## tetragonal YGaN₂ (P-4m2)
DFT (PBEsol) results
unit-cell parameter a: 3.457 angstrom
cell length c: 4.833 angstrom
mass density: 5.367 g/cm^3
mean nearest-neighbour (NN) spacing: 2.064 angstrom

## rhombohedral GaS (gallium monosulfide) (R-3m)
PBE+D3(BJ) results
unit-cell parameter a: 3.616 angstrom
cell length c: 23.08 angstrom
mass density: 3.880 g/cm^3
mean nearest-neighbour (NN) spacing: 2.358 angstrom
minimum first-shell coordination distance d_min of Ga: 2.358 angstrom
longest Ga–neighbour distance in the first coordination sphere: 2.450 angstrom
observed: a = 3.605, c = 23.45 Å (3-layer polytype, powder X-ray diffraction); GaS (P63/mmc): density = 3.86 g/cm³ (298 K)

## orthorhombic Ga₄P₃As (Amm2)
DFT (PBE) results
unit-cell parameter a: 3.937 angstrom
cell parameter along the b axis: 7.871 angstrom
cell length c: 11.12 angstrom
mass density: 4.306 g/cm^3
mean nearest-neighbour (NN) spacing: 2.395 angstrom
minimum first-shell coordination distance d_min of As: 2.443 angstrom

## monoclinic WMo₂ReS₈ (Cm), under uniaxial strain of -1.5% in the [010] direction
r²SCAN+D3(BJ) results
unit-cell parameter a: 25.34 angstrom
cell parameter along the b axis: 3.116 angstrom
cell length c: 5.522 angstrom
mass density: 6.388 g/cm^3
mean nearest-neighbour (NN) spacing: 2.388 angstrom
minimum first-shell coordination distance d_min of Re: 2.366 angstrom

## orthorhombic In₈P₇As (Fmm2), ε_biax = -1% in the (001) plane
DFT (PBEsol) results
unit-cell parameter a: 8.270 angstrom
cell parameter along the b axis: 16.54 angstrom
cell length c: 11.94 angstrom
mass density: 4.922 g/cm^3
mean nearest-neighbour (NN) spacing: 2.543 angstrom
minimum first-shell coordination distance d_min of In: 2.537 angstrom

## monoclinic SnSi₂O₆ (C2), ε_biax = -2.4% in the (010) plane
DFT (PBE) results
unit-cell parameter a: 9.131 angstrom
cell parameter along the b axis: 5.002 angstrom
cell length c: 5.623 angstrom
mass density: 3.503 g/cm^3
mean nearest-neighbour (NN) spacing: 1.674 angstrom
minimum first-shell coordination distance d_min of Si: 1.635 angstrom

## LaRhGe3 (I4mm), +1% biaxial strain in the (001) plane
DFT (r2SCAN) results
unit-cell parameter a: 4.481 angstrom
cell length c: 9.989 angstrom
mass density: 7.611 g/cm^3
mean nearest-neighbour (NN) spacing: 2.601 angstrom
minimum first-shell coordination distance d_min of Ge: 2.409 angstrom
longest Ge–neighbour distance in the first coordination sphere: 2.739 angstrom
observed: unstrained LaRhGe3 (I4mm): a = 4.423 Å (single crystal, 300 K, single-crystal X-ray diffraction)

## BaSrTi2O6 (Cm)
DFT (PBE) results
unit-cell parameter a: 5.680 angstrom
cell parameter along the b axis: 5.659 angstrom
cell length c: 8.035 angstrom
mass density: 5.358 g/cm^3
mean nearest-neighbour (NN) spacing: 2.050 angstrom
β angle of the conventional unit cell: 90.35 deg

## rhombohedral PbSnO₂ (R3m), ε_biax = +1.5% in the (0001) plane
DFT (PBE) results
unit-cell parameter a: 3.854 angstrom
cell length c: 17.95 angstrom
mass density: 7.720 g/cm^3
mean nearest-neighbour (NN) spacing: 2.230 angstrom
minimum first-shell coordination distance d_min of Pb: 2.447 angstrom
longest Pb–neighbour distance in the first coordination sphere: 2.447 angstrom

## Fe (Fm-3m)
DFT (PBEsol) results
remark: doubtful
unit-cell parameter a: 3.404 angstrom
mass density: 9.400 g/cm^3
mean nearest-neighbour (NN) spacing: 2.407 angstrom
minimum first-shell coordination distance d_min of Fe: 2.407 angstrom
longest Fe–neighbour distance in the first coordination sphere: 2.407 angstrom
observed: a = 3.591 Å (γ, fcc, 295 K); Fe (α bcc, Im-3m): density = 7.9 g/cm³

## CsCl-type AgZn
DFT (PBEsol) results
unit-cell parameter a: 3.115 angstrom
mass density: 9.520 g/cm^3
mean nearest-neighbour (NN) spacing: 2.698 angstrom
minimum first-shell coordination distance d_min of Ag: 2.698 angstrom
longest Ag–neighbour distance in the first coordination sphere: 2.698 angstrom
observed: a = 3.156 Å (CsCl type)

## orthorhombic Na₅LiS₆ (Amm2)
DFT (PBEsol) results
unit-cell parameter a: 5.209 angstrom
cell parameter along the b axis: 12.95 angstrom
cell length c: 7.505 angstrom
mass density: 2.062 g/cm^3
mean nearest-neighbour (NN) spacing: 2.480 angstrom